First-principles data

GeS4Sb2 (space group I-4m2, #119) by PBE → min. optical phonon freq. at Γ (imag. as negative) -178.9 1/cm
Au2P3 (space group C2/m), +1.6% uniaxial strain along [010] by PBEsol → atomic volume 19 Å³/atom; vs experiment: unstrained Au2P3 (C2/m): volume = 18.77 Å³/atom (diffraction)
InLu2N4Sc (space group I-4m2, #119) by PBE → average electron effective mass 0.27 m₀
O5Ta2 (space group I4/mmm, #139), at 2.5 GPa by PBEsol → unit-cell edge length a 5.216 angstrom, c 9.440 angstrom, ρ 5.714 g/cm3, mean distance to the closest neighbouring atom 1.891 angstrom, shortest O–X distance (X in the first shell) 1.866 angstrom, longest O–neighbour distance in the first coordination sphere 1.909 angstrom; vs experiment: O5Ta2 (rhombic) at ambient pressure: density = 8.2 g/cm³
Ag2In2SSe3 (space group C2, #5) by MACE-MPA-0 (machine-learned potential) → formation energy from the elements -0.4 eV atom⁻¹
CuPt-ordered InGaAs2 (space group R3m) by PBEsol → min. optical phonon freq. at Γ (imag. as negative) 46.21 1/cm
zinc-blende AlP (space group F-43m), +1.12% shear strain between [110] and [001] by PBE → computed smallest direct gap 3.185 eV; vs experiment: unstrained AlP (zincblende, F-43m): smallest direct gap = 3.63 eV (at zone centre, extrapolated to 0 K)
gamma-Ge3N4 (space group Fd-3m) by B3LYP → computed smallest direct gap 3.918 eV
Al4As2PSb (space group R3m, #160), -0.5% uniaxial deformation along [0001] by B3LYP → computed energy gap 1.7 eV
F3N3Pb2Zr2 (space group Pmmm, #47) by PBE → longest F–neighbour distance in the first coordination sphere 2.329 angstrom
Y2CrMnO6 (space group P-6m2), +1.2% biaxial strain in the (10-10) plane by PBE → total magnetic moment per atom 0.7 Bohr magnetons per atom
AsB2Sb (space group P-4m2, #115), +2% equibiaxial strain in (001) by PBE → strain energy 8.804 meV per atom, average in-plane stress (tensile positive) 4.467 GPa